Compound & Symmetry & Method & Mean atomic volume [Å3/atom] & experiment \\
\hline
Heusler Co2NbSn & - & DFT (r2SCAN) & 14.6 & volume 14.56 Å³/atom (diffraction) \\
Pd2RhSe2 & No. 72 & DFT (r2SCAN) & 17.1 & - \\
Cl4SY2 & No. 15 & DFT (r2SCAN) & 23.4 & - \\
Sc2Ni3 & Cmce & DFT (r2SCAN) & 14.9 & - \\
LaMg6Sc & No. 123 & DFT (r2SCAN) & 24.5 & - \\
Na4O4V & No. 2 & r²SCAN+U & 13.6 & - \\
LaNi10Zr & No. 47 & DFT (r2SCAN) & 13.2 & - \\
Ge2Zn2Zr & No. 63 & DFT (r2SCAN) & 16.6 & - \\
Ni6PdV & No. 123 & DFT (r2SCAN) & 11.3 & - \\
Ga2I6Sr & No. 146 & r²SCAN+rVV10 & 41.4 & - \\
AlFe2Hf & No. 123 & DFT (r2SCAN) & 14.3 & - \\
CoLaSi & No. 129 & r²SCAN+rVV10 & 19.7 & - \\